2H-tin disulfide was studied in HSEsol, where its theoretical band gap equals 1.99 eV. In the lab, it shows a band gap of 2.22 eV (hexagonal, 300 K).
A 2D slab of VWSSe3 (keeping the WMoSSe3 lattice) was studied in PBEsol, where its theoretical band gap equals 0.00 eV.
orthorhombic Cd3Au2Ni3 (#47) ((001)-plane biaxial strain: +1.6%, cell clamped out of plane) was studied in PBE, where its theoretical band gap equals 0.00 eV.
Within MS2, tetragonal AgCo2Ir (#123) is found to have a theoretical band gap of 0.00 eV.
Within HSE06, trigonal Sn4Ge2SeTe5 (#156) is found to have a theoretical band gap of 0.50 eV.
Within HSE06, cubic GaY3N4 (#221) is found to have a theoretical band gap of 0.00 eV.
Within PBEsol, rhombohedral scandium aluminate (ScAlO3) (#155) (biaxial ε∥ = +0.75%, (11-20) plane) is found to have a theoretical band gap of 4.36 eV.
Within BLYP, rhombohedral Ta2LiNaO6 (#155) is found to have a theoretical band gap of 2.77 eV.
cotunnite-type barium chloride was studied in optB88-vdW, where its theoretical band gap equals 5.03 eV.
Within GW (G0W0 from PBE), cubic NbTaK2O6 (#225) is found to have a theoretical band gap of 2.64 eV. Measurements on KTa0.5Nb0.5O3 (alloy) find a band gap of 3.6 eV.
Within WC, zinc-blende ZnS (F-43m) is found to have a theoretical band gap of 1.85 eV. Experiment gives it a band gap of 3.7 eV (295 K, optical transmission).
Within LDA, monoclinic V2ZrHfS8 (#10) (non-spin-polarized) is found to have a theoretical band gap of 0.00 eV.
trigonal AlIn2N3 (#156) was studied in HSE06@PBE, where its theoretical band gap equals 1.13 eV.
half-Heusler SnAuLu (-1.6% [001] uniaxial strain) was studied in PBE+D3(BJ), where its theoretical band gap equals 0.00 eV.
Within r2SCAN, rhombohedral Hg3Cu6As4S12 (#146) is found to have a theoretical band gap of 0.45 eV.
Within PBE, orthorhombic FeCo (#65) (at 8 gigapascals) is found to have a theoretical band gap of 0.00 eV. In the lab, FeCo (phase not stated) at ambient pressure shows a band gap of 0 eV (metallic, no gap).
Within GW (G0W0 from PBEsol), 3R-tungsten disulfide (#160) (strained +1.2% in shear between [1-100] and [0001]) is found to have a theoretical band gap of 1.36 eV. When unstrained WS2 (3R, R3m) is measured, the optical gap is 2.07 eV.
stannite Cu2ZnGeSe4 (I-42m) was studied in HSE06, where its theoretical band gap equals 0.50 eV. Experimentally, Cu2ZnGeSe4 (phase not stated) has a band gap of 1.63 eV (direct).
cubic ordered Sn0.375Si0.625 (#215) (+1.2% [111] uniaxial strain) was studied in B3LYP, where its theoretical band gap equals 1.59 eV.
hexagonal InNiAu (#194) was studied in PBEsol, where its theoretical band gap equals 0.00 eV.
orthorhombic CSi7 (#38) was studied in vdW-DF-C09, where its theoretical band gap equals 0.00 eV.
Within GW (G0W0 from PBE), ScGe2SbTe5 (P3m1) (at 4 GPa) (remark: doubtful: the step to a band edge, which was taken from another method's bands, may not hold here) is found to have a theoretical band gap of 0.26 eV.
RhCo (P-3m1) (-0.5% uniaxial strain along [11-20]) was studied in PBE, where its theoretical band gap equals 0.00 eV.
Within HSE06@PBE, monoclinic Sn2Pb2S3Se (#8) (remark: doubtful: the step to a band edge, which was taken from another method's bands, may not hold here) is found to have a theoretical band gap of 0.00 eV.